First-principles data

Experimentally, EuS (Fm-3m) has a band gap of 1.7 eV (NaCl type).
Task: estimate the B3LYP result for rocksalt EuS.
Answer: calculated band-gap energy 1.29 eV

Measurements on NaNO2 (Imm2) find a highest zone-centre phonon of 1327 cm⁻¹ (powder, Raman).
Task: estimate the LDA result for ferroelectric NaNO2 (remark: without LO-TO splitting).
Answer: highest-frequency Γ mode without LO–TO splitting 1368 cm-1

In the lab, ScB2 (P6/mmm) shows a bulk modulus of 196 GPa (powder, high-pressure X-ray diffraction).
Q: What does vdW-DF3-opt2 give for AlB2-type ScB2 (space group P6/mmm)?
A: The bulk modulus B0 is 197 GPa.

As measured, NbF5 (C2/m) has a = 9.486, b = 14.297, c = 4.989 Å (single crystal, 100 K, single-crystal XRD, on the paper's own axes).
Q: What does PBEsol give for monoclinic NbF5 (space group C2/m) (remark: it relaxed far from the starting structure)?
A: The length of lattice vector a is 10.394 Å, the cell length b is 15.048 Å, the lattice constant c is 5.798 Å and the β is 93.01 deg.

Q: What does r2SCANh give for orthorhombic K2CuNbS4 (space group Fddd) (cell and ions relaxed in r2SCAN+rVV10)?
A: The calculated band-gap energy is 2.88 eV.

Task: estimate the RPA result for orthorhombic RuGa2 (space group Fddd) (based on the r2SCAN crystal structure).
Answer: E_coh 4.48 eV/atom

Experimentally, CdCr2Se4 (Fd-3m) has a volume of 22.12 Å³/atom (diffraction).
Q: What does revTPSS give for spinel CdCr2Se4 (space group Fd-3m)?
A: The volume per atom is 22.3 Å³ per atom.

Experiment gives BaTiO3 (P4mm) a formation enthalpy of -3.441 eV/atom (298 K, Barin's thermochemical tables).
Task: estimate the r2SCAN+D3 result for tetragonal BaTiO3 (space group P4mm).
Answer: heat of formation -3.46 eV/atom